Computed values

## β-ruthenium tetraphosphide [#2], (001) slab, 18.8 Å thick film
HSE06@PBE results
theoretical bandgap energy: 1.15 eV
measured: bulk RuP4 (h, triclinic, P-1): band gap = 0.64 eV (powder, 400 to 550 K, thermal gap, twice the resistivity activation energy, resistivity vs temperature)

## silicon disulfide (SiS₂), thin film exposing the (110) face, thickness of about 10 Å, with substitution of the outermost S by O
HSE06@PBE results
theoretical bandgap energy: 4.40 eV

## Cd2 Mg1 O12 Sn4 Zn1 [#146]
GGA-PBE results
theoretical bandgap energy: 1.34 eV

## AlSb [F-43m]
GW (G0W0 from PBE) results
theoretical bandgap energy: 1.64 eV
measured: band gap = 1.63 eV (300 K, bulk)

## H₄NF-I
HSEsol results
theoretical bandgap energy: 7.93 eV

## In₂TaVO₈ (indium tantalum vanadium oxide) [#38]
r2SCANh results
theoretical bandgap energy: 4.60 eV

## IrGe [Pnma], (001) surface, 6.3 Å film
r2SCAN+rVV10 results
theoretical bandgap energy: 0.00 eV
measured: bulk IrGe (Pnma): band gap = 0 eV (a metal, no gap)

## lanthanum lutetium oxide (LaLuO₃) [#156]
HSE06@PBE results
theoretical bandgap energy: 6.05 eV
measured: LaLuO3 (perovskite, Pnma): optical gap = 5.6 eV

## B1 Ga1 P2 [#115]
GGA-PBE results
theoretical bandgap energy: 0.32 eV

## CuPt-ordered In₀.₅Ga₀.₅P [#160]
HSE06@PBE results
theoretical bandgap energy: 1.17 eV
measured: band gap = 1.85 eV (CuPt-ordered, 298 K, ordered alloy, smallest gap observed)

## Pb₂ZrHfO₆ (lead zirconium hafnium oxide) [#25]
B3LYP results
theoretical bandgap energy: 3.72 eV

## Ca₃MgCl₈ (calcium magnesium chloride) [#12]
PBE+D3(BJ) results
theoretical bandgap energy: 4.90 eV